Simulation summary

Cd3SnS2Te2 [#123], at 0.5 GPa; vdW-DF-cx; DOS near EF (about ±0.2 eV) 0.193 states/eV per atom
WVS4, sheet, +2.4% biaxial strain in its plane; DFT (r2SCAN); DOS near EF (about ±0.2 eV) 0.414 states/eV per atom; strain energy 16.76 meV atom⁻¹; avg. in-plane σ2D (tension > 0) 3.616 N/m
Sr2HfRuO6 [#87]; AM05; atomic volume 12.8 A^3/atom
wurtzite indium arsenide [#186], +2% uniaxial strain along [1-100], other dimensions held; GFN1-xTB (tight binding) (remark: without LO-TO splitting); highest phonon wavenumber at q = 0 (without LO–TO splitting) 225 cm⁻¹ [observed: InAs (P63mc): highest zone-centre phonon = 217.2 cm⁻¹ (nanostructure, 78 K, Raman scattering)]
Ca4HfN4 [#2]; DFT (r2SCAN); theoretical lowest direct bandgap 1.709 eV
Ta2W3CrC6 [#8]; DFT (r2SCAN); atomic volume 10.4 A^3/atom
In3AlO6 [#146], +0.5% biaxial strain in the (11-20) plane; DFT (r2SCAN); atomic volume 11.6 A^3/atom
zinc-blende aluminum phosphide [#216]; DFT-PBEsol; mean electronic dielectric constant ε∞ 8.322; long-wavelength refractive index n∞ averaged over polarisation directions 2.885; ne − no 0.000 [observed: electronic permittivity = 7.5 (sphalerite, derived from refractive index measurements), refractive index = 2.99 (zinc-blende, at 500 nm)]
Fe3NiSi8 [Pmmm]; LAK; theoretical bandgap energy 0.00 eV
BaLaAuSi3 [#38]; PET-MAD-S 1.6 (machine-learned potential); G_VRH 36.40 GPa; VRH Young's modulus 92.67 GPa; Poisson's ratio (Voigt–Reuss–Hill average) 0.273; vL (polycrystal) 4.269 km s⁻¹; polycrystalline transverse sound velocity 2.385 km s⁻¹; Debye temperature from elastic constants 273.6 K
rutile titanium dioxide, +1% uniaxial strain along [100]; rigid-ion Morse (force field); strain energy 0.838 meV atom⁻¹; applied uniaxial stress (σ > 0 for tension) 2.553 GPa
MoTeSe, sheet; r2SCAN+rVV10; ionization potential 5.24 eV